DFT results

Li4In3GaSe8 (space group R3m), -0.5% biaxial strain in the (0001) plane | PBE | computed band gap 0.2 eV
ordered GeS₀.₅Se₀.₅ (space group Pmn2₁, #31), under biaxial strain of +2.4% in the (010) plane | rev-vdW-DF2 | average electron effective mass 0.28 m_0
RuNiGeSi (space group Pmn2₁, #31), ε_[100] = -2%, uniaxial | r2SCAN | maximum first-shell bond length around germanium 2.703 angstrom | average transverse strain 0.517 %
Ru4CoPtNi2 (space group P4/mmm) | vdW-DF (remark: doubtful: it includes the strain energy of another functional's geometry) | ΔEf 0.2 eV per atom
ordered In₀.₇₅Ga₀.₂₅P (space group P3m1, #156) | PBEsol | cell volume per atom 24 Å3/atom
InAlO₃ (space group P6₃/mmc, #194), at the lattice parameters of InGaO₃ | PBE | computed band gap 1.7 eV
ordered Mg₀.₅Zn₀.₅Se (space group P3m1, #156) | RPBE+D3 | computed lowest direct band-gap energy E_dir 1.720 eV
KNaAgI₃ (space group Pmm2, #25) | PBEsol | ΔEf -1.1 eV per atom
CuBiBr₄ (space group R3̄m, #166) | PBE | ΔEf -0.4 eV per atom
rutile VO₂ | PET-OMat-S (machine-learned potential) (remark: doubtful: it relaxed to a cell whose proportions differ from the given one's by over 8%) | cell volume per atom 10 Å3/atom; vs observed: volume 9.77 Å³/atom (diffraction)
Cu₂ZnSnSSe₃ (space group Cm, #8), under biaxial strain of +1% in the (001) plane | PET-OMat-S (machine-learned potential) | cell volume per atom 23 Å3/atom
YSc₂Al₂P₅ (space group R3m, #160) | MACE-MPA-0 (machine-learned potential) | ΔEf -1.0 eV per atom
Cd6S3Se2Te (space group Cm), -1% uniaxial strain along [001] | PBEsol (remark: doubtful: the differences between the cells may be largely numerical noise or rounding) | average electron effective mass 0.08 m_0
ScN (space group Fm-3m), +2% uniaxial strain along [111], other dimensions held | rSCAN | computed band gap 0.2 eV; vs observed: unstrained ScN (Fm-3m): band gap 0.9 eV
NbTiN (space group Pmn2₁, #31) | r2SCAN (remark: doubtful: it includes the strain energy of another functional's geometry) | ΔEf -1.3 eV per atom
Ge₃S₂Se₂Te₂ (space group C2/m, #12) | r2SCAN+rVV10 (remark: doubtful: it includes the strain energy of another functional's geometry) | ΔEf -0.1 eV per atom
wurtzite BP (space group P6₃mc, #186) | PET-MAD-S 1.6 (machine-learned potential) | min. optical phonon freq. at Γ (imag. as negative) 228.8 cm^-1
LaMnSi₂ (space group Cmcm, #63), under biaxial strain of -2% in the (010) plane | PBE | electronic density of states near the Fermi level (within about 0.2 eV) 0.322 states/eV per atom | spin polarisation near the Fermi level -7.63 % | largest atomic spin magnetic moment 2.162 Bohr magnetons; vs observed: unstrained LaMnSi2 (Cmcm): ordered moment 2.07 μB (for Mn, 2 K, neutron powder diffraction)
Ti₂CoPtSi₂ (space group P2₁/m, #11), ε_[100] = +2.4%, uniaxial | PBEsol | maximum first-shell bond length around silicon 2.735 angstrom | average transverse strain -0.664 %
NbP (space group Fm3̄m, #225) | PBEsol | cell volume per atom 16 Å3/atom
karrooite (MgTi2O5) (space group Cmcm) | PBE | maximum first-shell bond length around magnesium 2.226 angstrom
VW₇N₈ (space group P3m1, #156), ε_[0001] = -0.75%, uniaxial | PBEsol | cell volume per atom 10 Å3/atom
Ge7Si5 (space group P3m1), +3% biaxial strain in the (10-10) plane | r2SCAN | computed band gap 0.0 eV
SnGe₂S₃ (space group P3m1, #156) | PBE | computed lowest direct band-gap energy E_dir 0.433 eV